First-principles data

Formula	Symmetry	Case	Method	Remark	Computed band gap [eV]	measured
orthorhombic Rb$_4$I$_3$BrF$_4$	Amm2	+1% uniaxial strain parallel to [001]	HSE06	-	2.58	-
trigonal SrAg$_2$S$_2$	P$\bar{3}$m1	-	rSCAN	-	1.15	-
hexagonal MnNbAl	P6$_3$/mmc	-	HSEsol	-	0.00	-
rhombohedral Ga$_2$NP	R3m	biaxially strained by -1.5% in the (0001) plane	HSE06	-	0.00	-
tetragonal Ag$_3$Pd	I4/mmm	-	LDA (VWN)	-	0.00	-
tetragonal Al$_2$PtPd	P4/mmm	-	r²SCAN	-	0.00	-
monoclinic Ba$_2$LaTaO$_6$	C2/m	-3% biaxial strain parallel to (001), zero out-of-plane strain	GW (G₀W₀@HSE06)	-	5.54	-
orthorhombic Ir$_3$Mg	Cmmm	-	HSE06	-	0.00	-
triclinic Cd$_2$MgZn$_3$S$_6$	P1	-	HSE06	-	2.98	-
powellite (CaMoO$_4$)	-	biaxially strained by +2% in the (001) plane	HSE06	-	4.90	unstrained CaMoO4 (tetragonal scheelite, I41/a): band gap 3.79 eV (powder, UV-vis diffuse reflectance)
LiAcSbH	P3m1	-	PBEsol+SOC	-	1.10	-
tetragonal K$_2$SeCl$_4$	I4/mmm	at the lattice parameters of K$_2$TeCl$_4$	HSE06	-	3.46	-
hexagonal Li$_2$Ba$_2$PAs	P$\bar{6}$m2	-	HSE06	-	1.61	-
rhombohedral Ta$_2$V$_3$Ge	R$\bar{3}$m	-	mBEEF	-	0.00	-
Ba2Bi2O2Te3	C2/m	-	HSE06	-	1.68	-
cubic NbFeSb	F$\bar{4}$3m	biaxially strained by -2% in the (001) plane	PBEsol	-	0.46	unstrained NbFeSb (F-43m): band gap 0.41 eV (room-temperature FTIR reflectance)
orthorhombic NbVNi$_4$	Cmmm	-	PBEsol	doubtful: it relaxed to a cell whose proportions differ from the given one's by over 8%	0.00	-
tetragonal Mn$_5$SbTe$_2$	I4/mmm	-	LDA	-	0.00	-
tetragonal InGa$_2$Ge	P4/mmm	-	r²SCAN	-	0.00	-
orthorhombic GeSi$_3$O$_8$	Cmmm	-	TASK	-	5.85	-
triclinic AlPOTe$_2$Se	P1	-	HSE06	-	1.63	-
monoclinic Nb$_3$SeTe$_8$	C2/m	+3.38% [100]/[010] shear strain	HSE06+D3(BJ)	-	0.00	-
tetragonal ScGe$_2$TaO$_8$	I$\bar{4}$	-	HSE06	-	5.21	-
monoclinic Cd$_3$HgZn$_2$Se$_6$	Cm	-	HSEsol	-	1.25	-